Computed values

Calculations on titanium vanadium manganese carbide (Ti2VMn2C2) (I4/mmm) with r2SCAN yield a modulus of elasticity in shear of 126 GPa and a Young modulus of 292 GPa.
Calculations on 3R-LaCuO2 with r²SCAN+rVV10 yield a modulus of elasticity in shear of 26 GPa and a Young modulus of 72 GPa.
With PBEsol, we obtain for chromium niobium oxide (CrNb5O6) (P4/mmm) a modulus of elasticity in shear of 147 GPa and a Young modulus of 371 GPa.
With r2SCAN, we obtain for manganese germanide (Mn2Ge) (P63/mmc) a modulus of elasticity in shear of 45 GPa and a Young modulus of 115 GPa.
Calculations on Bi2 Sb2 Se5 Te1 (P21/m) with r²SCAN+rVV10 yield a modulus of elasticity in shear of 12 GPa and a Young modulus of 33 GPa.
With r2SCAN, we obtain for As3 Fe4 Si1 (P63/mmc) a modulus of elasticity in shear of 72 GPa and a Young modulus of 178 GPa.
With r²SCAN+U, we obtain for LiCoO2 (Pna21) a modulus of elasticity in shear of 35 GPa and a Young modulus of 93 GPa. When LiCoO2 (R-3m) is measured, the shear modulus is 80 GPa (pulse-echo ultrasound) and the Young's modulus is 191 GPa (nanoindentation).
With r2SCAN, we obtain for Al4 Cr1 Cu8 Ge1 O14 (Cm) a modulus of elasticity in shear of 66 GPa and a Young modulus of 175 GPa.
Calculations on sodium gallium telluride (Na2Ga2Te3) (C2/m) with r2SCAN yield a modulus of elasticity in shear of 16 GPa and a Young modulus of 38 GPa.
With r²SCAN+U, we obtain for zinc manganese oxide (Zn3Mn5O8) (R-3m) a modulus of elasticity in shear of 66 GPa and a Young modulus of 175 GPa.
With r2SCAN, we obtain for manganese scandium oxide (MnScO3) (Cc) a modulus of elasticity in shear of 72 GPa and a Young modulus of 189 GPa.
With r²SCAN+rVV10, we obtain for Cl2 Mo5 O14 (Cm) a modulus of elasticity in shear of 31.8 GPa and a Young modulus of 74.9 GPa.
Calculations on B6 Sb1 (R-3m) with r2SCAN yield a modulus of elasticity in shear of 146 GPa and a Young modulus of 340 GPa.
Calculations on La1 Mn2 N1 P1 (Cmcm) with r2SCAN yield a modulus of elasticity in shear of 81 GPa and a Young modulus of 194 GPa.
With r²SCAN+U, we obtain for Al2VO4 (Cmcm) a modulus of elasticity in shear of 110 GPa and a Young modulus of 281 GPa.
Calculations on iron aluminum rhodium oxide (FeAlRh2O6) (P-6m2) with r²SCAN+U yield a modulus of elasticity in shear of 102 GPa and a Young modulus of 267 GPa.
With r2SCAN, we obtain for copper nickel palladium selenide (CuNiPd3Se4) (P21) a modulus of elasticity in shear of 23 GPa and a Young modulus of 62 GPa.
Calculations on calcium cobalt aluminum silicide (CaCo2AlSi2) (Pmm2) with r2SCAN yield a modulus of elasticity in shear of 73 GPa and a Young modulus of 181 GPa.
Calculations on the Mn-Ta-Ga compound Mn2TaGa (P4/mmm) with r2SCAN yield a modulus of elasticity in shear of 70 GPa and a Young modulus of 180 GPa.
With r2SCAN, we obtain for the Mn-Pt compound MnPt2 (I4/mmm) a modulus of elasticity in shear of 81 GPa and a Young modulus of 214 GPa.
Calculations on Mn2InF5 (P21) with r²SCAN+U yield a modulus of elasticity in shear of 17 GPa and a Young modulus of 48 GPa.
Calculations on AlN (P63/mmc) with r2SCAN yield a modulus of elasticity in shear of 200 GPa and a Young modulus of 480 GPa. In the lab, AlN (P63mc) shows a shear modulus of 131 GPa and a Young's modulus of 308 GPa (298 K).
Calculations on LiMn2GaGe2 (P4mm) with r2SCAN yield a modulus of elasticity in shear of 32 GPa and a Young modulus of 82 GPa.
Calculations on F2 Mo1 O4 Ti1 (P1) with r²SCAN+rVV10 yield a modulus of elasticity in shear of 43 GPa and a Young modulus of 93 GPa.